How well do first-principles methods describe CsOH·2H2O (Pca21)?

Volume: calculated: DFT (r2SCAN) 11.18 Å³/atom | expt.: 11.31 Å³/atom (diffraction)